First-principles data

When zinc-blende Si<sub>0.5</sub>Ge<sub>0.5</sub> (F-43m) is calculated with LDA, the calculated E<sub>gap</sub> is 0.4 eV. In experiments on Si0.5Ge0.5 (alloy, amorphous), the optical gap is 1.43 eV (film, hydrogenated a-Si,Ge:H, about 50 at.% Ge, magnetron sputtered, Tauc plot). When Al4AsP3 (P-43m) is calculated with HSE06, the calculated direct gap E<sub>g</sub>,dir is 1.999 eV. We ran r2SCAN on rock-salt sodium bromide (Fm-3m) and found that its average volume per atom is 26 A^3/atom. Experimentally, it has a volume of 26.65 Å³/atom (305 K, diffraction). We ran r2SCAN on NaCl-type thallium(I) bromide and found that its hole effective mass (harmonic mean over directions) is 0.431 m_0. Measurements on TlBr (cubic, Pm-3m) find a hole mass of 0.7 m_e (polaron). We ran SevenNet-l3i5 (machine-learned potential) on Hf1 Mo1 N2 (P-3m1) and found that its elastic stiffness c44 is 91.18 GPa, its ν<sub>VRH</sub> is 0.372, its polycrystalline P-wave velocity is 6.554 km/s, its v<sub>t</sub> (polycrystal) is 2.957 km/s and its Debye temperature from elastic constants is 443.2 K. We ran LAK on α-Sr<sub>2</sub>VO<sub>4</sub> and found that its net spin moment is 0.1 μ_B/atom. When Al2 Co3 Rh3 (P-6m2) is calculated with revPBE, the D(E) averaged from about 0.2 eV below to about 0.2 eV above E<sub>F</sub> is 1.500 states/eV per atom, the spin polarization around the Fermi energy is -43.33 % and the maximum site-projected spin moment is 1.537 Bohr magnetons. We ran PBE+D3(BJ) on InGa3Te2Se2 (P3m1) and found that its bulk modulus is 28 GPa. We ran PBEsol on Mn1 Nb1 Si2 (P2<sub>1</sub>) (under uniaxial strain of -0.8% in the [010] direction) and found that its d<sub>max</sub> from Mn to its first coordination shell is 2.282 Å and its average strain perpendicular to the loading direction is 0.241 %. When Cs1 Pt2 S3 (R-3m) is calculated with BLYP, the hole effective mass (harmonic mean over directions) is 1.558 m_0. We ran GLLB-SC on S2 Se1 Sn4 Te1 (Pm) (biaxially strained by +1% in the (100) plane, cell otherwise fixed) and found that its average electron effective mass is 0.26 m_0. When Mg2 Pd1 Zn1 (P4/mmm) (under uniaxial strain of -2% in the [110] direction) is calculated with r2SCAN, the D(E) averaged from about 0.2 eV below to about 0.2 eV above E<sub>F</sub> is 0.291 states/eV per atom.